{"compound": "TiSi2C2Sn", "space_group": "P3m1", "method": "SevenNet-l3i5 (machine-learned potential)", "remark": "without LO-TO splitting", "highest zone-center phonon [cm⁻¹]": 876}
{"compound": "SiGe", "space_group": "Pm", "system": "-2% uniaxial deformation along [001]", "method": "MACE-MPA-0 (machine-learned potential)", "energy relative to the unstrained cell [meV/atom]": 3.241, "uniaxial stress, positive in tension [GPa]": -2.378}
{"compound": "ZnAl2GeO6", "space_group": "P-6m2", "system": "under 1.5 GPa", "method": "LAK", "density of states within about 0.2 eV of the Fermi level [states/eV per atom]": 0.070}
{"compound": "W4Mo3N7", "space_group": "P-6m2", "system": "P-6m2 configuration, 7% heteroatomic pairs", "method": "GGA-PBEsol", "volume [Å³ per atom]": 10}
{"compound": "δ2-molybdenum mononitride", "system": "+2.25% isotropic strain within the (0001) plane", "method": "GGA-PBEsol", "lattice constant a [Å]": 2.896, "lattice constant c [Å]": 5.569, "density [g/cm³]": 9.025, "mean distance to the nearest neighbour [Å]": 2.176, "shortest distance from N to its first shell of neighbours [Å]": 2.176, "longest distance from N to its first shell of neighbours [Å]": 2.176, "measured": "unstrained MoN (hexagonal): density = 9.2 g/cm³ (298 K)"}
{"compound": "K2OsI5Br", "space_group": "I4mm", "method": "SevenNet-l3i5 (machine-learned potential)", "formation energy [eV per atom]": -0.7}
{"compound": "Li2MgFeF7", "space_group": "Ima2", "method": "r²SCAN", "calculated gap between filled and empty bands at the mesh's k-points, which can be wider than the band gap (0 if under 0.1 eV) [eV]": 2.75}
{"compound": "SnSi3CGe3", "space_group": "Cm", "system": "(100) biaxial strain, ε_∥ = +1.5%, ε_⊥ = 0", "method": "GGA-PBEsol", "energy relative to the unstrained cell [meV/atom]": 5.784, "mean in-plane stress, positive in tension [GPa]": 3.129}
{"compound": "Mn3AlC", "space_group": "Pm-3m", "system": "-2.4% uniaxial strain along [110], other dimensions held", "method": "GGA-PBEsol", "calculated band gap [eV]": 0.0}
{"compound": "TiNiAl2", "space_group": "I4/mmm", "system": "+3% uniaxial deformation along [001]", "method": "MACE-MPA-0 (machine-learned potential)", "volume [Å³ per atom]": 14}
{"compound": "Na4Au2CTe", "space_group": "Amm2", "method": "PBE+D3(BJ)", "volume [Å³ per atom]": 23}
{"compound": "Sr2RuNbO6", "space_group": "I4/m", "system": "-3% uniaxial deformation along [110]", "method": "MACE-MPA-0 (machine-learned potential)", "energy relative to the unstrained cell [meV/atom]": 6.954, "uniaxial stress, positive in tension [GPa]": -6.015}
{"compound": "Hf3S2Se3Te", "space_group": "P3m1", "system": "+1.2% isotropic strain within the (0001) plane", "method": "r2SCAN+D3(BJ)", "volume [Å³ per atom]": 25}
{"compound": "CdNiCr3O8", "space_group": "R-3m", "method": "r²SCAN", "magnetic moment [μB per atom]": 0.6}
{"compound": "antimony", "space_group": "Im-3m", "method": "PET-OMat-S (machine-learned potential)", "volume [Å³ per atom]": 27, "measured": "Sb (R-3m): volume = 29.96 Å³/atom (4 K, diffraction)"}
{"compound": "HfTiN2", "space_group": "C2/m", "system": "+1.5% isotropic strain within the (100) plane", "method": "GGA-PBEsol", "volume [Å³ per atom]": 11}
{"compound": "Mg2ZnO3", "space_group": "P-6m2", "system": "-0.5% isotropic strain within the (0001) plane", "method": "r²SCAN", "electron effective mass [electron masses]": 0.33}
{"compound": "FeIrCdPb", "space_group": "P4mm", "method": "GGA-PBEsol", "density [g/cm³]": 13.74, "mean distance to the nearest neighbour [Å]": 2.788, "lattice constant a [Å]": 3.198, "lattice constant c [Å]": 6.712, "mean distance from the Ir site to its 14 nearest neighbours [Å]": 3.008}
{"compound": "Al2PAs", "space_group": "R3m", "method": "HSE03", "calculated smallest direct gap [eV]": 2.777}
{"compound": "RbCaF3", "space_group": "Pm-3m", "method": "GGA-PBEsol", "calculated band gap [eV]": 6.5, "measured": "band gap = 10.9 eV"}
{"compound": "WMoS2Se2", "space_group": "Pm", "system": "-3% isotropic strain within the (001) plane", "method": "r²SCAN", "remark": "doubtful", "electron effective mass [electron masses]": 0.49}
{"compound": "SrMgTe4", "space_group": "P21/c", "method": "PET-OMAD-S (machine-learned potential)", "bulk modulus [GPa]": 33}
{"compound": "Mg4SnSiO8", "space_group": "P3m1", "system": "+1.5% uniaxial deformation along [0001], cell otherwise fixed", "method": "GGA-PBEsol", "hole mass (harmonic mean over directions) [m_e]": 3.491, "energy relative to the unstrained cell [meV/atom]": 2.151, "uniaxial stress, positive in tension [GPa]": 4.457}
{"compound": "HgTiO2Cl2", "space_group": "Pmm2", "method": "vdW-DF-cx", "volume [Å³ per atom]": 19}